{"compound": "indium orthovanadate-III", "system": "gallium replacing vanadium (Ga_V), 1 of 6 replaced", "method": "r²SCANh", "calculated widest band gap in the vicinity of the Fermi level [eV]": 2.398, "calculated energy gap between occupied and unoccupied states [eV]": 2.398, "total magnetic moment per cell [μ_B]": 2, "largest atomic spin magnetic moment [μ_B]": 0.825}
{"compound": "stibnite (diantimony trisulfide)", "system": "beryllium replacing antimony (Be_Sb) (5-fold site), 1 of 16 replaced", "method": "DFT-HSE06", "calculated widest band gap in the vicinity of the Fermi level [eV]": 1.752, "calculated energy gap between occupied and unoccupied states [eV]": 0.000, "observed": "undoped Sb2S3 (Pnma): band gap = 1.62 eV"}
{"compound": "hexagonal Bi2O9Si3", "space_group": "P63/m", "method": "M05", "calculated widest band gap in the vicinity of the Fermi level [eV]": 6.037, "calculated energy gap between occupied and unoccupied states [eV]": 6.037}
{"compound": "tetragonal Ag2NaPS4", "space_group": "I-42m", "method": "DFT-HSE06", "calculated widest band gap in the vicinity of the Fermi level [eV]": 2.737, "calculated energy gap between occupied and unoccupied states [eV]": 2.737}
{"compound": "rhombohedral Cl6Cu2InTl", "space_group": "R-3", "system": "lead replacing indium (Pb_In), 1 of 4 replaced", "method": "DFT-HSE06", "calculated widest band gap in the vicinity of the Fermi level [eV]": 2.450, "calculated energy gap between occupied and unoccupied states [eV]": 0.187, "total magnetic moment per cell [μ_B]": 1, "largest atomic spin magnetic moment [μ_B]": 0.090}
{"compound": "tetragonal Al2As2InSb", "space_group": "I-4m2", "method": "DFT-HSE06", "calculated widest band gap in the vicinity of the Fermi level [eV]": 1.357, "calculated energy gap between occupied and unoccupied states [eV]": 1.357}
{"compound": "cubic tricopper nitride", "method": "DFT-HSE06", "calculated widest band gap in the vicinity of the Fermi level [eV]": 0.892, "calculated energy gap between occupied and unoccupied states [eV]": 0.892, "observed": "optical gap = 1.92 eV (anti-ReO3, UV-vis absorption)"}
{"compound": "orthorhombic Ba2O6SnTi", "space_group": "Pmm2", "system": "phosphorus replacing oxygen (P_O) (site 1 of 5), 1 of 24 replaced", "method": "MS-PBEl", "calculated widest band gap in the vicinity of the Fermi level [eV]": 0.713, "calculated energy gap between occupied and unoccupied states [eV]": 0.713}
{"compound": "tetragonal AlN4ScY2", "space_group": "I-4", "system": "neutral scandium antisite on the yttrium site (Sc_Y) (site 1 of 2), 40-site supercell", "method": "DFT-HSE06", "calculated widest band gap in the vicinity of the Fermi level [eV]": 3.310, "calculated energy gap between occupied and unoccupied states [eV]": 3.310}
{"compound": "trigonal AsCoO6Sr", "space_group": "P312", "system": "neutral fluorine in an interstitial position (F_i), 27-site supercell", "method": "HISS", "calculated widest band gap in the vicinity of the Fermi level [eV]": 2.325, "calculated energy gap between occupied and unoccupied states [eV]": 2.325, "total magnetic moment per cell [μ_B]": 3, "largest atomic spin magnetic moment [μ_B]": 1.119}
{"compound": "orthorhombic AlFeMgO4", "space_group": "Imma", "system": "nitrogen replacing oxygen (N_O) (next to 2 Al, 1 Fe and 1 Mg), 1 of 16 replaced", "method": "DD-PBE0", "calculated widest band gap in the vicinity of the Fermi level [eV]": 2.599, "calculated energy gap between occupied and unoccupied states [eV]": 2.599, "total magnetic moment per cell [μ_B]": 1, "largest atomic spin magnetic moment [μ_B]": 4.143}
{"compound": "Ca9Sn3O2", "space_group": "P-3m1", "system": "Mg substituting for Ca (14-fold site), 1 in 18", "method": "DFT-HSE06", "calculated widest band gap in the vicinity of the Fermi level [eV]": 0.406, "calculated energy gap between occupied and unoccupied states [eV]": 0.406}
{"compound": "orthorhombic BiCaNa3Sb2Sr2", "space_group": "Amm2", "method": "GW (G0W0 from r²SCAN)", "calculated widest band gap in the vicinity of the Fermi level [eV]": 1.468, "calculated energy gap between occupied and unoccupied states [eV]": 1.468}
{"compound": "monoclinic O9Pb3Ti2Zr", "space_group": "Pm", "system": "nitrogen replacing oxygen (N_O) (site 8 of 9), N doping level: 11.1%", "method": "DFT (LDA)", "calculated widest band gap in the vicinity of the Fermi level [eV]": 1.779, "calculated energy gap between occupied and unoccupied states [eV]": 0.000}
{"compound": "monoclinic CaGe2MnO7", "space_group": "C2", "system": "chlorine replacing oxygen (Cl_O) (site 2 of 4), 1 of 21 replaced", "method": "HISS", "calculated widest band gap in the vicinity of the Fermi level [eV]": 3.395, "calculated energy gap between occupied and unoccupied states [eV]": 3.395, "total magnetic moment per cell [μ_B]": 10, "largest atomic spin magnetic moment [μ_B]": 3.387}
{"compound": "KNb3O8", "space_group": "Cmcm", "system": "S substituting for O (site 4 of 5), 6.25% S", "method": "DFT-HSE06", "calculated widest band gap in the vicinity of the Fermi level [eV]": 2.873, "calculated energy gap between occupied and unoccupied states [eV]": 2.873, "observed": "KNb3O8 (Cmcm): optical gap = 3.7 eV (at an unstated temperature, on a powder)"}
{"compound": "monoclinic Hf2S3Se5Zr2", "space_group": "Pm", "method": "HSE06+D3(BJ)", "calculated widest band gap in the vicinity of the Fermi level [eV]": 1.090, "calculated energy gap between occupied and unoccupied states [eV]": 1.090}
{"compound": "Mg2Pb5S7", "space_group": "C2/m", "method": "DFT-HSE06", "calculated widest band gap in the vicinity of the Fermi level [eV]": 0.591, "calculated energy gap between occupied and unoccupied states [eV]": 0.591}
{"compound": "monoclinic Al3As6BGa2", "space_group": "Cm", "system": "neutral gallium self-interstitial (Ga_i), 72-site supercell", "method": "DFT-HSE06", "calculated widest band gap in the vicinity of the Fermi level [eV]": 0.816, "calculated energy gap between occupied and unoccupied states [eV]": 0.816, "total magnetic moment per cell [μ_B]": 1, "largest atomic spin magnetic moment [μ_B]": 0.072}
{"compound": "InGa7P8", "space_group": "Amm2", "system": "neutral Ga vacancy (site 2 of 4), 32-atom cell", "method": "AK13", "calculated widest band gap in the vicinity of the Fermi level [eV]": 2.073, "calculated energy gap between occupied and unoccupied states [eV]": 0.000}
{"compound": "delafossite CuLaO2", "system": "molybdenum replacing copper (Mo_Cu), 1 of 8 replaced", "method": "DFT-HSE06", "calculated widest band gap in the vicinity of the Fermi level [eV]": 1.737, "calculated energy gap between occupied and unoccupied states [eV]": 1.737, "total magnetic moment per cell [μ_B]": 5}
{"compound": "wurtz-kesterite Li2Se4SnZn", "system": "lead replacing lithium (Pb_Li) (site 1 of 2), 1 of 8 replaced", "method": "DFT-HSE06", "calculated widest band gap in the vicinity of the Fermi level [eV]": 1.251, "calculated energy gap between occupied and unoccupied states [eV]": 0.518, "total magnetic moment per cell [μ_B]": 1, "largest atomic spin magnetic moment [μ_B]": 0.168, "observed": "undoped Li2Se4SnZn (monoclinic, Pc): band gap = 2.0 eV"}
{"compound": "monoclinic H4I2O2Sr", "space_group": "C2/m", "system": "neutral hydrogen vacancy defect (Vac_H), 27-site supercell", "method": "SCAN", "calculated widest band gap in the vicinity of the Fermi level [eV]": 2.782, "calculated energy gap between occupied and unoccupied states [eV]": 1.491}
{"compound": "orthorhombic MoSSe", "space_group": "Pnnm", "system": "chlorine replacing selenium (Cl_Se), 1 of 8 replaced", "method": "rVV10", "calculated widest band gap in the vicinity of the Fermi level [eV]": 0.536, "calculated energy gap between occupied and unoccupied states [eV]": 0.000, "observed": "MoSSe (P3m1): band gap = 1.96 eV (film, 1 layer, 13 K, scanning tunnelling spectroscopy)"}
{"compound": "trigonal AgAlS2 (silver thioaluminate)", "space_group": "P3m1", "system": "selenium replacing sulfur (Se_S) (4-fold site), Se doping level: 25%", "method": "DFT-HSE06", "calculated widest band gap in the vicinity of the Fermi level [eV]": 2.151, "calculated energy gap between occupied and unoccupied states [eV]": 2.151, "observed": "undoped AgAlS2 (I-42d): band gap = 3.13 eV (single crystal, room-temperature gap)"}
{"compound": "trigonal HgMg3Te6Zn2", "space_group": "P3m1", "system": "neutral magnesium antisite on the tellurium site (Mg_Te) (site 4 of 6), 36-site supercell", "method": "DFT-PBEsol", "calculated widest band gap in the vicinity of the Fermi level [eV]": 0.345, "calculated energy gap between occupied and unoccupied states [eV]": 0.000}
{"compound": "monoclinic CaSnSr2Te4", "space_group": "P2/m", "method": "DFT-HSE06", "calculated widest band gap in the vicinity of the Fermi level [eV]": 2.308, "calculated energy gap between occupied and unoccupied states [eV]": 2.308}
{"compound": "trigonal LaO6PtSb", "space_group": "P312", "system": "neutral antimony vacancy defect (Vac_Sb), 54-site supercell", "method": "DFT-HSE06", "calculated widest band gap in the vicinity of the Fermi level [eV]": 2.298, "calculated energy gap between occupied and unoccupied states [eV]": 0.371, "total magnetic moment per cell [μ_B]": 1, "largest atomic spin magnetic moment [μ_B]": 0.153}
{"compound": "RbNa2TaSe4", "space_group": "I-42m", "system": "Br substituting for Se, 1 in 16", "method": "HISS", "calculated widest band gap in the vicinity of the Fermi level [eV]": 1.604, "calculated energy gap between occupied and unoccupied states [eV]": 1.552, "largest atomic spin magnetic moment [μ_B]": 0.582}
{"compound": "Ga7P3As3Sb", "space_group": "Cm", "method": "r²SCAN+D3(BJ)-ATM", "calculated widest band gap in the vicinity of the Fermi level [eV]": 0.249, "calculated energy gap between occupied and unoccupied states [eV]": 0.249}
{"compound": "orthorhombic O4SbTa", "space_group": "Pnna", "system": "molybdenum replacing tantalum (Mo_Ta), 1 of 8 replaced", "method": "DD-r²SCANH", "remark": "doubtful", "calculated widest band gap in the vicinity of the Fermi level [eV]": 2.523, "observed": "undoped O4SbTa (Pna21): band gap = 3.7 eV (powder, diffuse reflectance)"}
{"compound": "InGaSb2", "space_group": "I-42d", "method": "DFT-HSE06", "calculated widest band gap in the vicinity of the Fermi level [eV]": 0.450, "calculated energy gap between occupied and unoccupied states [eV]": 0.450, "observed": "Ga0.5In0.5Sb (alloy, F-43m): band gap = 0.34 eV"}